Within r²SCAN+rVV10, the (11-20) hexagonal NiSn surface [P6_3/mmc, #194] (13.7 Å thick) is found to have a theoretical electronic band gap of 0.00 eV.
Within DFT (PBEsol), rhombohedral MnCo3 [R-3m, #166] (remark: doubtful) is found to have a theoretical electronic band gap of 0.00 eV.
AgAs2 [P21/c] was studied in HISS+SOC, where its theoretical electronic band gap equals 1.27 eV.
Within WC, monoclinic La2Ni3PdAu3 [Cm, #8] is found to have a theoretical electronic band gap of 0.00 eV.
the (100) monoclinic CASN surface [P2_1, #4] (9.8 Å thick) was studied in r²SCAN+D3(BJ), where its theoretical electronic band gap equals 2.79 eV. When bulk CaAlSiN3 (alloy, Cmc21) is measured, the band gap is 5.0 eV.
Within BEEF-vdW, hexagonal Zr5ZnPb3 [P6_3/mcm, #193] is found to have a theoretical electronic band gap of 0.00 eV.
Within hybrid DFT (HSE06), the (100) tetragonal Sc2Ti2Sn2O surface [I4/mmm, #139] (8.2 Å thick) is found to have a theoretical electronic band gap of 0.00 eV.
A (001) film of Mg2ZnO3 (about 13 Å thick ({100} on the underlying cubic axes)) was studied in HSE12s, where its theoretical electronic band gap equals 3.45 eV.
Within hybrid DFT (HSE06), the (100) tetragonal CaRuCoSi2 surface [I-4m2, #119] (12.0 Å thick) is found to have a theoretical electronic band gap of 0.00 eV.
Within hybrid DFT (HSE06), a (100) slab of YPdBC (thickness: approx. 9 Å, indexing: ordered cell, substitution: Cu for outermost Pd) is found to have a theoretical electronic band gap of 0.00 eV.
Within hybrid DFT (HSE06), the (100) stannite Cu2CdSiTe4 surface [I-42m, #121] (9.1 Å thick) (remark: doubtful: the cells may differ in a second way, such as a distortion that only some of them made, so their differences needn't come from the stated change) is found to have a theoretical electronic band gap of 0.96 eV.
Within hybrid DFT (HSE06), NiCu2Al [I4/mmm] is found to have a theoretical electronic band gap of 0.00 eV.
Within DFT (r2SCAN), HfTaNb2Ni4Si8 [I4mm] is found to have a theoretical electronic band gap of 0.00 eV.
Within r²SCAN+SOC, the (100) tetragonal RuRh2Pt surface [I-4m2, #119] (9.5 Å thick) is found to have a theoretical electronic band gap of 0.00 eV.
Fr4RbBr5 [Immm] was studied in hybrid DFT (HSE06), where its theoretical electronic band gap equals 4.98 eV.
cubic ZrCo2Al [Fm-3m, #225] was studied in DFT (LDA), where its theoretical electronic band gap equals 0.00 eV.
Within MS-B86bl, the (010) surface of Pd5Te [C2/m] (7.9 Å film) is found to have a theoretical electronic band gap of 0.00 eV. As measured, bulk Pd5Te (phase not stated) has a band gap of 0 eV (a metal, no gap).
Within DFT (LDA), Co2PtNi6 [C2/m] is found to have a theoretical electronic band gap of 0.00 eV.
the (100) monoclinic PZO surface [P2_1/c, #14] (13.9 Å thick) was studied in DFT (r2SCAN), where its theoretical electronic band gap equals 3.37 eV.
the (110) cubic VMnAl2 surface [F-43m, #216] (12.4 Å thick) was studied in PBEsol+DMFT, where its theoretical electronic band gap equals 0.00 eV.
the (100) tetragonal NiZrGeAs surface [P4/nmm, #129] (5.6 Å thick) was studied in PBEsol+DMFT, where its theoretical electronic band gap equals 0.00 eV.
Within hybrid DFT (HSE06), the (100) tetragonal YScAs surface [P4/nmm, #129] (6.1 Å thick) is found to have a theoretical electronic band gap of 0.00 eV.
Mg5La2Sc [I4/mmm] was studied in DFT (PBEsol), where its theoretical electronic band gap equals 0.00 eV.
Within DFT (PBEsol), rhombohedral Cd3Zn2SSe4 [R3m, #160] is found to have a theoretical electronic band gap of 0.60 eV.
Within hybrid DFT (HSE06), the (10-10) cubic YPo surface [Fm-3m, #225] (5.1 Å thick) is found to have a theoretical electronic band gap of 0.66 eV.
A (11-20) slab of YTlGeBr6 (slab thickness of about 14 Å, surface indexed in the ordered cell) was studied in hybrid DFT (HSE06), where its theoretical electronic band gap equals 4.07 eV.
Within hybrid DFT (HSE06), the (100) surface of MnRh2Sb [I4/mmm] (4.1 Å film) is found to have a theoretical electronic band gap of 0.00 eV.
Within DFT (r2SCAN), triclinic Pd4Au7 [P-1, #2] is found to have a theoretical electronic band gap of 0.00 eV.
Within hybrid DFT (HSE06), Ag7Cu3 [P4mm] is found to have a theoretical electronic band gap of 0.00 eV.
Within hybrid DFT (HSE06), the (010) orthorhombic CdZn4Se4Te surface [Imm2, #44] (8.2 Å thick) is found to have a theoretical electronic band gap of 1.93 eV.
Within hybrid DFT (HSE06), the (100) tetragonal Ti2Co2In surface [P4/mbm, #127] (10.5 Å thick) is found to have a theoretical electronic band gap of 0.00 eV.
Within DFT (LDA), Al2Si2O7 [C2/m] is found to have a theoretical electronic band gap of 5.61 eV.